Calculated properties

orthorhombic Ta-W-Au compound TaWAu<sub>8</sub> (Cmmm) | DFT-PBEsol (remark: without LO-TO splitting) | highest-frequency Γ mode without LO–TO splitting: 172 cm^-1
CaCu2SiS4 (I-42m), +1.6% uniaxial strain along [100] | hybrid DFT (HSE06) | average volume per atom: 20.0 Å³ per atom
trigonal titanium chromium selenide (TiCrSe<sub>2</sub>) (P-31m) | TM (remark: doubtful) | E<sub>f</sub>: -0.73 eV per atom
trigonal hafnium zirconium niobium nitride (HfZr<sub>2</sub>NbN<sub>4</sub>) (P3m1) | PET-OMat-S (machine-learned potential) | C44: 112.3 GPa | VRH Poisson's ratio: 0.266 | aggregate compressional wave velocity V<sub>P</sub>: 6.963 km/s | shear sound speed (polycrystalline): 3.933 km/s | Debye temperature Θ<sub>D</sub> from the average sound velocity: 573.9 K
trigonal Ga<sub>4</sub>N<sub>3</sub>Sb (P3m1), keeping the Ga<sub>4</sub>N<sub>3</sub>As lattice | rSCAN | N(E) within ~0.2 eV of E<sub>F</sub>: 0.284 states/eV per atom
tetragonal Mn-Cu-Zn compound MnCuZn<sub>6</sub> (P4/mmm), under biaxial strain of -2% in the (001) plane | DFT-PBEsol | N(E) within ~0.2 eV of E<sub>F</sub>: 0.440 states/eV per atom | electron spin polarization in an energy window around E<sub>F</sub>: -40.82 % | maximum local spin moment: 2.924 Bohr magnetons | elastic strain energy: 2.997 meV atom⁻¹ | mean in-plane stress (negative in compression): -1.797 GPa
tetragonal Sc-Co compound Sc<sub>2</sub>Co (I4/mcm) | PET-OMat-S (machine-learned potential) | average volume per atom: 18.7 Å³ per atom [experiment: volume 19.04 Å³/atom (diffraction)]
tetragonal silver copper vanadium telluride (Ag<sub>2</sub>CuVTe<sub>4</sub>) (P-42m) | HISS | electron effective mass m*: 1.10 m₀